Calculated properties

compound & symmetry & case & functional & mean atomic volume [Å^3/atom] & experiment \\
\hline
NbWS$_{3}$Te & P3m1 & +1.6% biaxial strain in the (0001) plane & PBE+D3(BJ) & 19.9 & - \\
TaNbP$_{2}$ & Imm2 & - & PET-OMAD-S (machine-learned potential) & 15.5 & - \\
rock-salt SiC & Fm-3m & - & PBE & 8.3 & SiC (R3m): volume 10.33 Å³/atom (diffraction) \\
Cu$_{3}$TeS$_{3}$Cl & R3m & +1.6% biaxial strain in the (0001) plane & SevenNet-0 (machine-learned potential) & 20.9 & unstrained Cu3TeS3Cl (R3m): volume 20.25 Å³/atom (diffraction) \\
Zr$_{3}$Ti$_{5}$Si$_{8}$ & Pmm2 & at 6 GPa & PBE & 15.4 & - \\
CdCu$_{3}$S$_{2}$Se$_{2}$ & P3m1 & - & PET-OMAD-S (machine-learned potential) & 19.8 & - \\
LiNbO$_{2}$S & Cc & +0.75% biaxial strain in the (001) plane & PBEsol & 13.3 & - \\
cubic perovskite CaSnO3 & Pm-3m & at 4 GPa & vdW-DF & 13.7 & CaSnO3 (Pm-3m) at ambient pressure: volume 10.97 Å³/atom (diffraction) \\
weberite-type Y$_{3}$TaO$_{7}$ & C222$_{1}$ & +2% uniaxial strain along [010] & CHGNet 0.3.0 (machine-learned potential) & 13.9 & unstrained Y3TaO7 (C2221): volume 13.17 Å³/atom (diffraction) \\
MoAg & Cmmm & - & PBEsol & 15.7 & - \\
LiBiO$_{3}$ & R$\bar{3}$c & - & PBE & 12.4 & - \\
HfGeO$_{4}$ & Cmmm & - & PBEsol & 10.9 & HfGeO4 (I41/a): volume 10.34 Å³/atom (diffraction) \\
CaZn$_{5}$ & P6/mmm & - & PBE & 17.9 & - \\
In4PAs2Sb & Amm2 & -1.6% uniaxial strain along [010] & r2SCAN & 29.2 & - \\
InSn & P6$_{3}$/mmc & - & LDA & 27.5 & - \\
ZrNbSi2 & Pmmm & at 5 GPa & PET-OMAD-S (machine-learned potential) & 15.9 & - \\
In$_{2}$Al$_{3}$P$_{2}$As$_{3}$ & R3m & at 4 GPa & MACE-MPA-0+D3(BJ) (machine-learned potential) & 22.6 & - \\
Hg$_{2}$SeTe & P2 & - & SevenNet-l3i5 (machine-learned potential) & 31.6 & - \\
BaZn2Si2 & Imm2 & - & PBEsol & 19.9 & - \\
In$_{2}$SeS & P$\bar{6}$m2 & - & LDA & 27.1 & - \\
W$_{2}$SnReS$_{8}$ & P3m1 & - & rVV10 & 19.7 & - \\
CdIn$_{2}$Se$_{4}$ & I$\bar{4}$2m & - & PBE & 30.1 & - \\
Cu$_{6}$PtGa & P4/mmm & -1% biaxial strain in the (110) plane & MACE-MPA-0 (machine-learned potential) & 12.7 & - \\
PbSi2C3 & P63mc & - & PBEsol & 12.7 & - \\
In$_{3}$AlP$_{2}$As$_{2}$ & Cm & -1% biaxial strain in the (001) plane & PET-OMat-S (machine-learned potential) & 26.0 & - \\
hexagonal-diamond Ge & - & +2.4% biaxial strain in the (10-10) plane & PBE & 25.0 & unstrained Ge (Fd-3m): volume 22.63 Å³/atom (298 K, diffraction) \\
Sn$_{5}$CdO$_{6}$ & P4mm & - & PBE+D3(BJ) & 17.6 & - \\
Sc$_{2}$GeHfO$_{7}$ & Cm & +2% biaxial strain in the (001) plane & r2SCAN & 13.8 & - \\
δ-WN & P-6m2 & - & PET-OMat-S (machine-learned potential) & 10.4 & volume 10.23 Å³/atom (diffraction) \\
SnMgSeTe & R3m & - & PBEsol & 26.1 & - \\
Cd$_{3}$Zn$_{2}$S$_{3}$Se$_{2}$ & R3m & -3% uniaxial strain along [1-100] & PET-OMAD-S (machine-learned potential) & 23.5 & - \\
rock salt InN & - & - & r2SCAN & 12.6 & InN (P63mc): volume 15.39 Å³/atom (diffraction) \\